Calculated properties

| Formula | Symmetry | experimental value | Functional | Remark | B0 [GPa] |
|---|---|---|---|---|---|
| Sc2Pd2Pb | P4/mbm | - | PET-OMat-S (machine-learned potential) | - | 93 |
| Y4InSeS2 | I-4m2 | - | PET-MAD-S 1.6 (machine-learned potential) | - | 70 |
| Cd3Hg2Zn2S7 | R3m | - | PET-OMat-S (machine-learned potential) | - | 54 |
| trigonal BaSi2 | - | BaSi2 (Pnma): bulk modulus 27.9 GPa | r²SCAN | - | 54 |
| Sn4Ge3Si3 | Imm2 | - | SevenNet-0 (machine-learned potential) | - | 50 |
| Ti2W2CrMoCo10 | Imm2 | - | SevenNet-l3i5 (machine-learned potential) | - | 223 |
| Sc2SbBi | P63/mmc | - | MACE-MPA-0 (machine-learned potential) | - | 63 |
| YNpH4 | P4/mmm | - | MACE-MPA-0 (machine-learned potential) | - | 79 |
| Ga2SeS | Cm | - | HSE06+D3(BJ) | - | 39 |
| MgSc3In2 | P-3m1 | - | PET-OMAD-S (machine-learned potential) | - | 63 |
| YCuS2 | P3m1 | - | PBEsol | - | 85 |
| B5N4P | I-4m2 | - | GFN1-xTB (tight binding) | - | 315 |
| InGa5Se5S | Cm | - | PET-MAD-S 1.6+D3(BJ) (machine-learned potential) | - | 33 |
| Ti4C3Bi | P63/mmc | - | PET-OMat-S (machine-learned potential) | - | 147 |
| BaCaFeN2 | C2/m | - | PBEsol | not the ground state | 59 |
| Ta2BP | P63/mmc | - | PET-OMAD-S (machine-learned potential) | - | 216 |
| Ba2Mg2PbGe | Imma | - | r²SCAN | - | 32 |
| TiW4 | I4/m | - | PBEsol | - | 272 |
| Mn3Cu4Ge2 | P-62m | - | PBEsol | - | 138 |
| CuAl2AsSe2 | I-4m2 | - | PET-OMat-S (machine-learned potential) | - | 65 |
| HfTa2MoC3 | R3m | - | PBEsol | - | 286 |
| Ba2HfZrSn4O14 | C2 | - | MACE-MPA-0 (machine-learned potential) | - | 68 |
| Zn4STeSe2 | Pm | - | SevenNet-l3i5 (machine-learned potential) | - | 56 |
| Sc3Ir2Cu | P4/mmm | - | PBEsol | - | 142 |
| Cs3Bi3S3Te2Se | Cm | - | r²SCAN | - | 32 |
| MgAl2Se3S | Cm | - | PBEsol | - | 40 |
| Ca4FeMnNiC5 | Cm | - | PET-OMat-S (machine-learned potential) | - | 73 |
| Ag2AlGaSTe3 | P1 | - | r²SCAN | - | 50 |
| LaRuFeP2 | I-4m2 | - | MACE-MPA-0 (machine-learned potential) | - | 114 |
| In3BiSe | P21/m | - | PET-MAD-S 1.6 (machine-learned potential) | - | 24 |
| ScAsO4 | Cmcm | - | PBEsol | - | 81 |
| VCo2Ni3 | Cm | - | SevenNet-0 (machine-learned potential) | - | 169 |